formula	space group	system	theory	remark	top optical phonon [cm-1]	expt.
La3Y3Zn3Mg2Al	Imm2, #44	-	PBEsol	without LO-TO splitting	232	-
ZrHf2NbN4	P4/mmm, #123	-	SevenNet-0 (machine-learned potential)	without LO-TO splitting	528	-
MgMnCo2	P4/mmm, #123	under biaxial strain of -2.25% in the (001) plane	HSE06	doubtful: it relaxed to a cell whose proportions differ from the given one's by over 8%; without LO-TO splitting	254	-
ZrAs2O6F2	P-3m1, #164	-	r2SCAN+D3(BJ)	without LO-TO splitting	1021	-
LiAu2Si	Fm-3m, #225	-	WC	without LO-TO splitting	377	-
Na2ZnGeS3Te	Cm, #8	cell parameters taken from Ag2ZnGeS3Te	SevenNet-0 (machine-learned potential)	without LO-TO splitting	365	-
Ga2Al3N3P2	R3m	at 2.5 GPa	r2SCAN	without LO-TO splitting	746	-
GaPS2TeSe	P1, #1	cell parameters taken from AlPS2TeSe	PBEsol	without LO-TO splitting	501	-
ZrSi2C3	Pmm2, #25	-	PBEsol	without LO-TO splitting	802	-
Li3Tl	Fm-3m, #225	at 3 GPa	HSE06	without LO-TO splitting	384	-
Mn2Co3Al	Cmmm, #65	under biaxial strain of +0.75% in the (100) plane	PBEsol	without LO-TO splitting	383	-
Sr3Bi2Se6	R-3m, #166	[1-100] axis strained uniaxially by -0.5%	r2SCAN+D3(BJ)	without LO-TO splitting	204	-
gallium germanium telluride (GaGeTe)	C2/m, #12	[100] axis strained uniaxially by +1.5%	rVV10	doubtful: it relaxed to a cell whose proportions differ from the given one's by over 8%; without LO-TO splitting	261	unstrained GaGeTe (alpha, trigonal layered, R-3m): highest zone-centre phonon 296 cm⁻¹ (300 K, Raman scattering)
RbCd2BO3Br2	R32	-	r2SCAN+D4	without LO-TO splitting	1243	-
Hf2Cr3Pt	R-3m	-	PBEsol	without LO-TO splitting	319	-
MgCdS2	P-4m2	-	PBEsol	without LO-TO splitting	364	-
Ir2Ag5	C2/m, #12	-	PBEsol	without LO-TO splitting	200	-
BaB2GeO6	R-3, #148	-	PET-OMat-S (machine-learned potential)	without LO-TO splitting	1190	-
NbAgCo3Ni	R3m	-	r2SCAN	without LO-TO splitting	376	-
hafnium ditelluride (HfTe2)	P6_3mc, #186	-	r2SCAN+rVV10	without LO-TO splitting	188	-
β-tin	-	under biaxial strain of +1.6% in the (100) plane	PBEsol	without LO-TO splitting	138	unstrained Sn (beta-Sn, body-centred tetragonal, I41/amd): highest zone-centre phonon 125.1 cm⁻¹ (300 K, Raman scattering)
K2NaLiZn2Se4	C222	on the lattice of K2NaLiZn2Te4	r2SCAN	without LO-TO splitting	348	-
Y2GeS	R-3m, #166	-	r2SCAN	without LO-TO splitting	244	-
ordered Cd0.75Zn0.25S0.75Te0.25	Pm, #6	under biaxial strain of +0.5% in the (010) plane	MACE-MPA-0+D3(BJ) (machine-learned potential)	without LO-TO splitting	282	-